First-principles data

Re2S3Se (R3m) / vdW-DF3-opt2 (remark: doubtful: it relaxed to a cell whose proportions differ from the given one's by over 8%) / formation enthalpy -0.3 eV/atom
Sr2Cu2MgO2Se2 (I4/mmm, #139), pressure: 4 GPa / PET-OMat-S (machine-learned potential) / V/N 16 A^3/atom
Na2CdGeSe3Te (Cm) / evGW0@PBEsol / calculated energy gap 1.7 eV
cubic potassium hexachlororhenate(IV) / vdW-DF-cx (remark: not the ground state) / net magnetization 0.3 μB per atom
Cr3Te4 (R-3) / PET-OMat-S (machine-learned potential) / lowest Γ-point phonon frequency excluding acoustic modes (imaginary reported as negative) 67.11 cm⁻¹
PbHg2MgTe4 (R3m, #160) / SOGGA (remark: doubtful: the gap is so narrow that the bands may be inverted) / hole conductivity effective mass (directional harmonic mean) 0.151 m0
Fe3In4 (C2/m, #12), pressure: 12 GPa / DFT (r2SCAN) / net magnetization 0.0 μB per atom
CoPt12Ni3 (P4/mmm, #123) / SOGGA (remark: doubtful: it includes the strain energy of another functional's geometry) / formation enthalpy -0.1 eV/atom
Zn7S3SeTe3 (R3m, #160) / SevenNet-0 (machine-learned potential) / V/N 20 A^3/atom
Pb2Cd3S3Se2 (R3m) / DFT-PBEsol / CBM effective mass 0.21 m0
CdWN2 (P63/mmc, #194) / DFT (LDA) (remark: doubtful: it includes the strain energy of another functional's geometry) / formation enthalpy -0.4 eV/atom
Cs4RbAuO2Se (P4/mmm, #123) / AM05 / CBM effective mass 0.48 m0
CsLaSTe (R3m) / LAK / calculated min. direct gap 2.439 eV
AuVS2 (R-3m, #166), pressure: 20 GPa / PET-MAD-S 1.6 (machine-learned potential) / V/N 15 A^3/atom; vs measured: AuVS2 (P63/mmc) at ambient pressure: volume 16.49 Å³/atom (diffraction)
Cd6STe5 (P3m1) / DFT-PBEsol / hole conductivity effective mass (directional harmonic mean) 0.142 m0 / G_Hill 13.78 GPa / Hill-averaged Young's modulus 37.38 GPa / single-crystal elastic constant C11 62.33 GPa / single-crystal elastic constant C12 35.77 GPa
Sc6S2OSe6 (Imm2, #44), -3.6% isotropic strain within the (001) plane / hybrid DFT (HSE06) / a-axis length 11.69 Å / b-axis lattice constant 12.21 Å / c 6.563 Å / ρ_calc 2.921 g cm⁻³ / nearest-neighbor distance averaged over all atoms 2.345 Å / minimum first-shell coordination distance d_min of Sc 1.855 Å